DFT results

C12H14N4O6Zn [P-1], at 0.5 GPa; rVV10; volume 9.1 Å³ per atom [observed: C12H14N4O6Zn (P-1) at ambient pressure: volume = 9.92 Å³/atom (293 K, diffraction)]
Ba5O14V5 [P-3m1, No. 164], +1% biaxial strain in the (0001) plane; PET-OMat-S (machine-learned potential); volume 15.4 Å³ per atom
B4MgSi [Immm, No. 71]; MACE-MPA-0 (machine-learned potential); volume 9.0 Å³ per atom
Nb2Sb4Si4TaW [I4mm, No. 107]; DFT-HSE06; volume 17.7 Å³ per atom
1T-tin disulfide; r2SCAN+D3(BJ); volume 23.0 Å³ per atom
Al5B2P5As2 [Imm2]; GFN1-xTB (tight binding); volume 18.7 Å³ per atom
Ni5Ti [C2/m, No. 12]; DFT-r2SCAN; volume 11.1 Å³ per atom
Au2CaSn7 [I4/mmm, No. 139], +0.75% uniaxial strain along [001]; DFT-HSE06; volume 26.3 Å³ per atom
MoCo5Pt6 [Immm], at 4 GPa; DFT-PBEsol; volume 13.0 Å³ per atom
CrIr3 [Pm-3m, No. 221], +1.5% uniaxial strain along [111]; PET-OMat-S (machine-learned potential); volume 14.0 Å³ per atom
corundum-type Ti2O3 [R-3c], +1.5% uniaxial strain along [1-100]; DFT-PBEsol; volume 10.2 Å³ per atom [observed: unstrained Ti2O3 (R-3c): volume = 10.44 Å³/atom (diffraction)]
Ni3Al5 [C2/m], -3% biaxial strain in the (001) plane; DFT-r2SCAN; volume 12.6 Å³ per atom
AgBa2Pt3Sn4 [P-4m2, No. 115]; DFT (LDA); volume 23.5 Å³ per atom
CsF5MnRb [Pmmm, No. 47]; DFT-PBEsol; volume 19.8 Å³ per atom
CoNi2Sn4 [R-3m, No. 166]; DFT-r2SCAN; volume 18.2 Å³ per atom
MoCl3 (molybdenum trichloride) [Pm-3m, No. 221], at 0.5 GPa; PET-OMAD-S (machine-learned potential); volume 26.1 Å³ per atom [observed: MoCl3 (C2/c) at ambient pressure: volume = 22.32 Å³/atom (diffraction)]
Ir3Ru3V2 [R-3m, No. 166]; optB88-vdW; volume 14.0 Å³ per atom
FeMnMoZn [F-43m, No. 216]; DFT-PBEsol; volume 12.1 Å³ per atom
O6Rh2Sr [P-31m, No. 162]; HISS (remark: doubtful); volume 13.6 Å³ per atom
AgSbTe2 [Amm2]; DFT-r2SCAN; volume 28.0 Å³ per atom [observed: AgSbTe2 (P4/mmm): volume = 27.91 Å³/atom (293 K, diffraction)]
AlCu4 [P213, No. 198], +1% biaxial strain in the (110) plane; DFT-r2SCAN; volume 12.3 Å³ per atom
MoNb6Ru [Cmmm, No. 65]; DFT-PBEsol; volume 16.6 Å³ per atom
BeSe2Zn [Cm, No. 8], +1.6% uniaxial strain along [010]; DFT-r2SCAN; volume 20.0 Å³ per atom
Cu2MoCl6 [R-3]; r2SCAN+D3(BJ); volume 21.4 Å³ per atom